First-principles data

Formula  Symmetry  System  Theory  Remark  Result  observed
GaBP2  R3m  (0001) in-plane biaxial strain of +3%  PBE0@PBE  -  calculated smallest valence-to-conduction band gap at the same k-point 2.440 eV  -
VZr2N3  I4/mmm  -  DFT (PBEsol)  not the ground state  compression modulus 250 GPa  -
layered LiRhO2  -  -  DFT (PBEsol)  without LO-TO splitting  top zone-centre optical mode 506 1/cm  -
CaZn2P2  P-3m1  at p = 5 GPa  PET-MAD-S 1.6+D3(BJ) (machine-learned potential)  -  directionally averaged lattice thermal conductivity κL at 300 K 10.34 W/m·K; phonon thermal conductivity κph in the plane normal to c at 300 K 11.34 W/m·K; κph ∥ c at 300 K 8.351 W/m·K; directionally averaged lattice thermal conductivity at 300 K without isotope scattering 10.86 W/m·K  CaZn2P2 (P-3m1) at ambient pressure: thermal conductivity = 3.3 W/(m K) (295 K, experimental lattice thermal conductivity)
rhombohedral Sb  R-3m  +2% biaxial strain in the (10-10) plane  DFT (PBE)  doubtful  DOS near EF (about ±0.2 eV) 0.088 states/eV per atom; directionally averaged bare plasma frequency 1.914 eV; orientationally averaged ρλ figure of merit 109.6 10⁻¹⁶ Ω m²  -
T2-MgAl2C2  P-3m1  +1.6% biaxial strain in the (11-20) plane  PBE+D3(BJ)  -  average volume per atom 11.5 Å³ per atom  unstrained MgAl2C2 (P-3m1): volume = 11.49 Å³/atom (298 K, diffraction)
Rb2NaRhF6  Fm-3m  -  vdW-DF-cx  -  effective mass of electrons 1.95 m0  -
rock-salt YSe  Fm-3m  -  DFT (LDA)  -  calculated electronic band gap 0.00 eV  band gap = 0 eV (a metal, no gap)
ilmenite-type MgSiO3  -  -  PBE0@PBE  -  calculated smallest valence-to-conduction band gap at the same k-point 8.823 eV  MgSiO3 (enstatite, Pbca): band gap = 8.8 eV (300 K, normal-incidence specular reflectance)
perovskite MgCNi3  -  under biaxial strain of -3% in the (001) plane, other dimensions fixed  DFT (PBEsol)  -  mean distance to the closest neighbouring atom 1.992 Å; min. C–1NN distance 1.829 Å; longest C bond length in the first coordination shell 1.886 Å  -
TaMo  Pm-3m  on the lattice of WMo  DFT (PBEsol)  -  electrical resistivity at 300 K 3.4 μΩ·cm  -
L12 TaCo3  Pm-3m  +1% [001] uniaxial strain  DFT (PBE)  -  DOS near EF (about ±0.2 eV) 1.003 states/eV per atom; ⟨vF⟩ 2.432 10⁵ m/s; elastic strain energy 0.969 meV atom⁻¹; uniaxial stress (+ tensile, − compressive) 2.532 GPa  -
ordered Sn0.25Si0.75C  P-43m  -  DFT (PBEsol)  -  average volume per atom 11.6 Å³ per atom  -
Ta  Im-3m  -  RPBE  -  DOS near EF (about ±0.2 eV) 1.360 states/eV per atom; ⟨vF⟩ 5.789 10⁵ m/s  -
Hf2TiNbN4  I-4m2  -  r2SCAN+rVV10+SOC  doubtful: it includes the strain energy of another functional's geometry  ΔHf -1.78 eV per atom  -
RbScS2  R-3m  -  DFT (r2SCAN)  -  average volume per atom 24.4 Å³ per atom  volume = 23.98 Å³/atom (293 K, diffraction)